crystal, space group, case, functional, remark, result, lab value
C2Mg, C2/m, -, HSE, -, theoretical VBM–CBM gap 3.63 eV, -
AsNiZn, P4/nmm, -, r²SCAN, -, enthalpy of formation -0.25 eV atom⁻¹, -
Ga2Al3NSb4, R3m, -, HSE, doubtful: it includes the strain energy of another functional's geometry, enthalpy of formation -0.09 eV atom⁻¹, -
Zr2WC2, P4/mbm, -, HSE, -, bulk modulus K 240 GPa, -
AlNbNi4, F-43m, -, GGA-PBEsol, -, enthalpy of formation -0.33 eV atom⁻¹, -
BeCd4S5, I-4, "+2.25% (001) biaxial strain, out-of-plane dimension fixed", r²SCAN, -, theoretical VBM–CBM gap 1.88 eV, -
CrS2Sr, P4/nmm, -, GGA-PBEsol, -, theoretical VBM–CBM gap 0.00 eV, -
ordered Cs1.5Rb0.25K0.25HgP, Cm, -, r²SCAN, -, CBM effective mass 0.99 m₀, -
In2S8Zn5, I-4m2, +0.8% strain applied along the [110] axis, GGA-PBEsol, -, CBM effective mass 0.17 m₀, -
wurtzite InSb, P63mc, +2.4% uniaxial strain along [0001], LDA (VWN), -, theoretical VBM–CBM gap 0.00 eV, unstrained InSb (F-43m): band gap 0.16 eV
MgPbS3Sn, P3m1, -, r²SCAN, -, elastic stiffness coefficient c13 47.19 GPa; elastic stiffness coefficient c33 106.3 GPa; elastic stiffness coefficient c44 43.82 GPa; ν (Hill average) 0.282; polycrystalline P-wave velocity 4.491 km s⁻¹; shear sound speed (polycrystalline) 2.476 km s⁻¹, -
Ir3Nb4Pt, P2/m, P = 5 GPa, SG4, -, electronic density of states near the Fermi level (within about 0.2 eV) 0.781 states/eV per atom, -
CoGaRhTi, F-43m, -, r²SCAN, -, electronic density of states near the Fermi level (within about 0.4 eV) 0.341 states/eV per atom; DOS spin polarization near EF 88.10 %; maximum site-projected spin moment 1.197 μB, -
Cu2La3Sn4, C2/m, under biaxial strain of +2% in the (100) plane, GGA-PBEsol, -, electronic density of states near the Fermi level (within about 0.2 eV) 0.414 states/eV per atom; strain energy per atom 9.314 meV per atom; average in-plane stress (σxx + σyy)/2 (tensile > 0) 2.820 GPa, -
O6SrTi2Zr, P4/mmm, -, TPSS, -, theoretical VBM–CBM gap 0.00 eV, -
As2La2Pd, P63/mmc, under biaxial strain of +2% in the (0001) plane, PET-OMAD-S (machine-learned potential), -, mean atomic volume 24.8 Å^3/atom, -
CrB-type BV, -, -1.5% strain applied along the [100] axis, SevenNet-0 (machine-learned potential), -, "strain energy per atom 1.372 meV per atom; σ (uniaxial, tension positive) -3.146 GPa", -
ordered Cd0.5Zn0.5Te, P-4m2, +3% strain applied along the [110] axis, Stillinger-Weber (force field), -, "strain energy per atom 3.705 meV per atom; σ (uniaxial, tension positive) 1.292 GPa", -
AgAlMg2Te4, I-42m, under biaxial strain of -1% in the (100) plane, HSE, -, mean atomic volume 32.0 Å^3/atom, -
anti-rutile NTi2, -, under biaxial strain of -1.2% in the (100) plane, SG4, -, mean atomic volume 11.9 Å^3/atom, unstrained NTi2 (P42/mnm): volume 12.37 Å³/atom (diffraction)
ordered Cd0.8Zn0.2S, I-4m2, -, WC, -, mean atomic volume 23.8 Å^3/atom, -
CuF6Sr2, Cmce, -, GGA-PBEsol, -, mean atomic volume 14.8 Å^3/atom, volume 14.88 Å³/atom (diffraction)
ordered Sc2Si0.5Ge0.5Se, P2/m, -, MACE-MPA-0 (machine-learned potential), -, lowest Γ-point phonon frequency excluding acoustic modes (imaginary reported as negative) 98.22 cm⁻¹, -
Au2Ba, P6/mmm, -, PET-OMAD-S (machine-learned potential), -, enthalpy of formation -0.64 eV atom⁻¹, -